DFT results

CaWF6 [R-3] was studied in DFT-HSE06, where its calculated bandgap equals 2.06 eV.
Within DFT-HSE06, Na4CdGe2Se6 [C2] is found to have a calculated bandgap of 2.88 eV.
ZnCo3O7 [R-3] was studied in DFT-HSE06, where its calculated bandgap equals 2.31 eV.
Cs3CeAc2O6 [C2/m] was studied in DFT-HSE06, where its calculated bandgap equals 1.71 eV.
Within DFT-HSE06, LiGa2NbO6 [C2/c] is found to have a calculated bandgap of 4.93 eV.
Within DFT-r2SCAN, Au4SnSb3 [Pm-3m] is found to have a calculated bandgap of 0.00 eV.
NaAgCrBr6 [P312] was studied in DFT-HSE06, where its calculated bandgap equals 0.00 eV.
CsInGa2Cl8 [P-3] was studied in DFT-HSE06, where its calculated bandgap equals 4.48 eV.
ZrNb2V9 [R-3m] was studied in DFT-r2SCAN, where its calculated bandgap equals 0.00 eV.
Zr5ZnSb3 [P63/mcm] was studied in DFT-r2SCAN, where its calculated bandgap equals 0.00 eV.
Within DFT-HSE06, H2Te2O3F4 [Fdd2] is found to have a calculated bandgap of 6.15 eV.
Within r2SCAN+rVV10, C18H11F [P21] is found to have a calculated bandgap of 1.76 eV.
Within DFT-r2SCAN, CaInGa4 [P6/mmm] is found to have a calculated bandgap of 0.00 eV.
N (elemental nitrogen) [P42/mnm] was studied in DFT-HSE06, where its calculated bandgap equals 9.12 eV. When N2 (Pa-3) is measured, the optical gap is 8.5 eV (film, 6 K, VUV absorption).
YSc3Se6 [P21/m] was studied in DFT-HSE06, where its calculated bandgap equals 1.17 eV.
Within r2SCAN+U, Ba3CeCr2O9 [C2] is found to have a calculated bandgap of 0.86 eV.
NaCdNpBr6 [P-31c] was studied in r2SCAN+U, where its calculated bandgap equals 2.61 eV.
Within DFT-r2SCAN, LaScAgAl [F-43m] is found to have a calculated bandgap of 0.00 eV.
Na4Ni5(PO4)2(P2O7)2 [P21/c] was studied in DFT-HSE06, where its calculated bandgap equals 5.19 eV.
Within DFT-HSE06, LaAg6F12 [R-3] is found to have a calculated bandgap of 0.40 eV.
Within DFT-r2SCAN, Cr3RuRh4 [I4/mmm] is found to have a calculated bandgap of 0.00 eV.
Within DFT-HSE06, NaAg2PdCl8 [P2/m] is found to have a calculated bandgap of 0.00 eV.
Within DFT-HSE06, K2RhF6 (potassium hexafluororhodate(IV)) [P-3m1] is found to have a calculated bandgap of 2.25 eV.
Within DFT-HSE06, MgZnGeO4 [Imma] is found to have a calculated bandgap of 4.03 eV.
LaAcTh2Sb4 [P2/m] was studied in r2SCAN+rVV10, where its calculated bandgap equals 0.00 eV.
Within DFT-HSE06, Cs2LiNp3S8 [P1] is found to have a calculated bandgap of 1.38 eV.
BaZnF5 [Immm] was studied in DFT-HSE06, where its calculated bandgap equals 0.71 eV.
Within DFT-HSE06, MnIn2SbO8 [Cmmm] is found to have a calculated bandgap of 0.25 eV.
Within DFT-HSE06, Sc3Cu3Bi4 [I-43d] is found to have a calculated bandgap of 0.59 eV.
langbeinite (sulfate of potash magnesia) was studied in DFT-HSE06, where its calculated bandgap equals 7.69 eV.
Within DFT-HSE06, C12H11BrN2O [P-1] is found to have a calculated bandgap of 4.03 eV.
Cs3PdF6 [P4/mnc] was studied in DFT-HSE06, where its calculated bandgap equals 2.92 eV.